Computed values

Task: estimate the GW (G₀W₀@PBE) result for CsCl-type CsBr (No. 221) ((110) biaxial strain, ε = -2.4%).
Answer: theoretical minimum vertical band gap 6.950 eV
Experiment gives unstrained CsBr (CsCl type, Pm-3m) a band gap of 7.3 eV (mostly low-temperature values).

Task: estimate the DFT (PBEsol) result for CdZnTe2 (R3m).
Answer: theoretical minimum vertical band gap 0.803 eV

Q: What does DFT (PBE) give for Ta2NbPO10 (No. 25)?
A: The theoretical minimum vertical band gap is 0.822 eV.

Q: What does HSE06@PBE give for W2Mo2S7Se (No. 156) (at 2 GPa)?
A: The theoretical minimum vertical band gap is 1.749 eV.

Q: What does HSE06@PBE give for a sheet of SnMgO2 (-1% biaxial strain in its plane)?
A: The theoretical minimum vertical band gap is 3.299 eV.

Task: estimate the HSE06@PBE result for ordered GaTe0.5Se0.5 (No. 156) (ε = +1.6% along [11-20], all other strain components zero).
Answer: theoretical minimum vertical band gap 0.330 eV
Experimentally, GaTe0.5Se0.5 (alloy, monoclinic, C2/m) has a band gap of 1.8 eV (nanostructure, photoluminescence).

Task: estimate the DFT (PBE) result for CsAu3PCl (No. 156).
Answer: theoretical minimum vertical band gap 0.752 eV

Task: estimate the DFT (PBE) result for NaLiCl2 (P4/mmm) (-4.5% biaxial strain in the (001) plane).
Answer: theoretical minimum vertical band gap 5.673 eV

Task: estimate the HSEsol result for C3Si2 (No. 160) ((0001) biaxial strain, ε = +1.5%).
Answer: theoretical minimum vertical band gap 2.447 eV

Q: What does SCAN give for InAl6Sb7 (R3m) (on the lattice of InGa6Sb7)?
A: The theoretical minimum vertical band gap is 0.941 eV.

Q: What does DFT (r2SCAN) give for LaYO3 (No. 164)?
A: The theoretical minimum vertical band gap is 4.432 eV.

Task: estimate the PW91 result for LaAgW2O8 (C2/m) (-3% biaxial strain in the (001) plane, other dimensions held).
Answer: theoretical minimum vertical band gap 2.921 eV

Q: What does GW (G₀W₀@PBE) give for SnGeSi6 (P-42m)?
A: The theoretical minimum vertical band gap is 0.552 eV.

Task: estimate the DFT (PBE) result for Sc2GaAlO6 (P-6m2) (at 16 GPa).
Answer: theoretical minimum vertical band gap 4.101 eV

Q: What does HSE06@PBE give for SnS2 (No. 122) ((100) biaxial strain, ε = -1.5%)?
A: The theoretical minimum vertical band gap is 2.579 eV.
When unstrained SnS2 (CdI2 type (C6), P-3m1) is measured, the smallest direct gap is 2.88 eV (direct transition, optical absorption).

Q: What does GW (G₀W₀@PBEsol) give for wurtzite InP (uniaxially strained by +0.8% along [1-100])?
A: The theoretical minimum vertical band gap is 1.166 eV.
When InP (P63mc) is measured, the band gap is 1.42 eV (nanostructure, 300 K, photoluminescence).